Crystal & Space group & measured & Theory & Remark & Computed band-gap energy [eV] \\
\hline
BeCdSi2As4 & I-4, no. 82 & - & GW (G0W0 from r²SCAN) & - & 1.9 \\
Tl2NdPmSe4 & P2/m, no. 10 & - & r²SCAN+rVV10 & 4f levels left out & 1.3 \\
C-type gallium metaphosphate & - & - & HSE06 hybrid DFT & - & 7.3 \\
tetragonal LaBiOS2 & - & band gap 1.0 eV (tetragonal layered, CeOBiS2 type, powder, diffuse reflectance) & GW (G0W0 from r²SCAN) & - & 1.4 \\
monoclinic K2TeBr6 & P21/c & optical gap 2.17 eV (optical) & HSE06 hybrid DFT & - & 2.8 \\
K3YU2O9 & P-3m1, no. 164 & - & HSE06 hybrid DFT & - & 3.8 \\
BaAg2SnGe & P4/nmm & - & r2SCAN meta-GGA & - & 0.0 \\
CaAg2RhF8 & P2/m & - & HSE06 hybrid DFT & - & 0.1 \\
Cs2SnBr5Cl & I4mm & - & HSE06 hybrid DFT & - & 2.5 \\
CaSnF6 & P312, no. 149 & - & HSE06 hybrid DFT & - & 8.0 \\
K2Ca4USi4O16 & P-1 & - & r2SCAN meta-GGA & - & 2.3 \\
LaMgAu4Zn2 & R-3m, no. 166 & - & r2SCAN meta-GGA & - & 0.0 \\
CsSrNbS4 & P21/m, no. 11 & - & HSE06 hybrid DFT & - & 3.1 \\
Zr7S12 & P-1, no. 2 & - & HSE06 hybrid DFT & - & 0.0 \\
FePd13 & C2/m, no. 12 & - & r2SCAN meta-GGA & - & 0.0 \\
Ca2Ni3Si2 & Pmma, no. 51 & - & r2SCAN meta-GGA & - & 0.0 \\